First-principles data

compound; symmetry; system; functional; remark; result; measured
ZnSc3N2; P63/mmc; (10-11) surface; r2SCAN meta-GGA; -; surface energy 1.39 J/m²; -
ScFe6Sn6; P6/mmm; -; r2SCAN meta-GGA; -; net magnetic moment 0.00 μB per atom; -
Mn2FeMoO6; P1; -; r2SCAN+U; -; formation energy -1.91 eV per atom; -
fluoro-tremolite Ca2Mg5Si8O22F2; -; -; r2SCAN meta-GGA; -; "density 3.01 g/cm³; energy above competing phases -11 meV/atom; cohesive energy 6.13 eV/atom"; density = 3.018 g/cm³ (fluor-tremolite, 293 K, X-ray)
Si2BP; P2221; -; r2SCAN+rVV10; -; "shear modulus 99 GPa; Young's modulus 234 GPa"; -
Sc3MgCo8; R3m; -; r2SCAN meta-GGA; -; volume 13.6 Å³ per atom; -
gamma-lithium beryllium silicate; -; -; r2SCAN meta-GGA; -; "density 2.65 g/cm³; energy above competing phases 7 meV/atom; cohesive energy 5.70 eV/atom"; Li2BeSiO4 (liberite, Pc): density = 2.69 g/cm³
Sr3Co2O6; R-3c; (11-23) surface; r2SCAN meta-GGA; may be polar; surface energy 1.03 J/m²; -
HfVF6; Fm-3m; -; r2SCAN+U; -; net magnetic moment 0.00 μB per atom; -
CsAlO2; Fd-3m; -; HSE06 hybrid DFT; -; theoretical band gap 6.14 eV; -
Ti4VGe3; I4/mcm; -; r2SCAN meta-GGA; -; "density 6.20 g/cm³; energy above competing phases 20 meV/atom; cohesive energy 5.08 eV/atom; states at Fermi level 0.54 per eV per atom"; -
Ti2Ni3Zn(10-10) surface; P-3m1; without spin polarization; DFT (PBEsol); -; surface energy 2.20 J/m²; -
Sr3Sn2O7; Cmcm; -; r2SCAN meta-GGA; -; volume 14.2 Å³ per atom; volume = 14.12 Å³/atom (diffraction)
wurtzite zinc telluride; -; -; HSE06+D3; -; "theoretical least direct gap 2.46 eV; theoretical band gap with spin-orbit coupling 2.14 eV; density 5.81 g/cm³; energy above competing phases 7 meV/atom"; "ZnTe (F-43m): density = 5.6 g/cm³; ZnTe (P63mc): band gap = 2.3 eV (nanostructure, micro-photoluminescence of single nanowires at room temperature)"
Li5Fe7O12; C2; -; r2SCAN+U; -; volume 9.1 Å³ per atom; -
CeNi(BO3)2; R-3; -; r2SCAN+U; -; "shear modulus 53 GPa; Young's modulus 143 GPa"; -